DFT results

PBEsol gives tetragonal C2 Si3 Sn1 (I$\bar{4}$m2) (at a pressure of 10 GPa) a density of electronic states g(E) within roughly 0.2 eV on either side of the Fermi level of 0.279 states/eV per atom.
RPBE predicts that rhombohedral Cd1 Mn1 O6 Ti2 (R$\bar{3}$) (R$\bar{3}$-ordered, unlike-pair fraction 100%) has a largest local spin magnetic moment μ$_{spin}$ of 4.484 Bohr magnetons and an energy difference ΔE with respect to the R3 ordered configuration of 3.506 meV per atom.
PBE0@PBE gives tetragonal K1 Li2 Na1 Se2 (P4mm) (-1% (001) biaxial strain) a theoretical minimum direct band gap of 3.724 eV.
PW91 gives Ba4Bi3 (I-43d) (-0.75% biaxial strain in the (111) plane) a theoretical band gap of 0.00 eV.
PBEsol predicts that rock salt SnS (Fm$\bar{3}$m) has a density ρ of 5.283 g/cm3, a ⟨d$_{NN}$⟩ of 2.872 Å, a lattice constant a of 5.744 Å and a mean Sn-site bond distance (CN = 6) of 2.872 Å. In the lab, it shows a = 5.8 Å (diffraction). In the lab, SnS (orthorhombic, Pnma) shows a density of 5.2 g/cm³.
r2SCAN gives rhombohedral C5 Ti1 W3 Zr1 (R3m) (-2.4% (0001) biaxial strain) a density of electronic states g(E) within roughly 0.2 eV on either side of the Fermi level of 0.382 states/eV per atom.
r2SCAN predicts that tetragonal Al2 Co1 Pt1 (P4/mmm) has a net spin moment of 0.22 μ_B/atom.
MACE-MPA-0 (machine-learned potential) gives monoclinic Ge2 N8 Si3 Sn1 (Pm) a Debye temperature from elastic constants of 590.3 K.
HSE06@PBE gives MoO2Br2 (Cc) (+4.5% shear strain between [001] and [010]) a theoretical band gap of 2.31 eV.
PW91 gives B2 HfRu (-3% (110) biaxial strain) a density of electronic states g(E) within roughly 0.2 eV on either side of the Fermi level of 0.241 states/eV per atom, an E(ε) − E(0) of 35.50 meV per atom and an average in-plane stress (σ$_{xx}$ + σ$_{yy}$)/2 (tensile > 0) of -11.64 GPa.
PBEsol predicts that tetragonal perovskite KNbO$_3$ (uniaxial [110] strain of -2.25%, laterally clamped) (remark: without LO-TO splitting) has a top zone-centre optical mode of 604 1/cm. Experiment gives unstrained KNbO3 (orthorhombic perovskite, Amm2) a highest zone-centre phonon of 601 cm⁻¹ (ceramic, Raman).
PBE+U gives monoclinic As2 Fe1 O8 Sr2 (C2/m) a V/N of 16.4 Å³ per atom.
r2SCAN predicts that trigonal Au3 Na1 Se2 (P$\bar{3}$m1) has a lowest ω$_{opt}$(Γ) (< 0 if imaginary) of -43.86 1/cm.
PET-OMAD-S (machine-learned potential) gives orthorhombic CaH$_2$ (shear strain of +4.5% between the [001] and [100] directions) an E(ε) − E(0) of 2.525 meV per atom and a shear stress of 1.590 GPa.
PBEsol gives tetragonal Mo1 O12 W3 (P4mm) (-1% (001) biaxial strain) (remark: doubtful) an E(ε) − E(0) of 4.125 meV per atom.
SevenNet-0 (machine-learned potential) predicts that tetragonal Ca1 Nb2 O6 Sr1 (P4/mmm) has a lowest ω$_{opt}$(Γ) (< 0 if imaginary) of -79.00 1/cm.
PBE predicts that delta-TaN (Fm$\bar{3}$m) has a bulk elastic modulus of 331 GPa. In the lab, TaN (phase not stated) shows a bulk modulus of 288 GPa.
PBEsol predicts that cubic Nb1 W1 (Pm$\bar{3}$m) has a density ρ of 13.94 g/cm3, a ⟨d$_{NN}$⟩ of 2.777 Å, a lattice constant a of 3.207 Å and a minimum pair distance r$_{min}$ around W sites of 2.777 Å.
HSE06@PBE gives Ge3Si3N8 (P-6) (-1% biaxial strain in the (0001) plane) a theoretical band gap of 4.64 eV.
MACE-MPA-0 (machine-learned potential) gives a two-dimensional (2D) nanosheet of Ag1 Bi1 Cl1 P1 (isotropic in-plane strain of -1%) an E(ε) − E(0) of 0.702 meV per atom and an avg. in-plane σ$_{2D}$ (tension > 0) of -0.341 N/m.
PBEsol gives monoclinic Ga4 Se3 Te3 (C2) (same cell size and shape as Sc$_4$Se$_3$Te$_3$) a density of electronic states g(E) within roughly 0.2 eV on either side of the Fermi level of 0.377 states/eV per atom.
r2SCAN predicts that monoclinic Al2 As5 In3 (Cm) (-1.5% (001) biaxial strain) has a maximum first-shell bond length around indium of 2.646 Å and a perpendicular strain ε$_⊥$ along the (001) normal of 1.299 %.
PBEsol gives monoclinic Ir1 Ni4 Pt3 Si8 (Pm) (uniaxially strained by +0.8% along [100]) a lattice constant a of 7.890 Å, a lattice parameter b of 3.471 Å, a c-axis length of 7.854 Å, a density ρ of 9.588 g/cm3, a ⟨d$_{NN}$⟩ of 2.330 Å and a shortest bond length from Si to its first coordination sphere of 2.253 Å.
r2SCAN gives hexagonal N6 Nb5 (P6$_3$/mcm) (+1% (11$\bar{2}$0) biaxial strain) (remark: doubtful) a density of electronic states g(E) within roughly 0.4 eV on either side of the Fermi level of 0.286 states/eV per atom.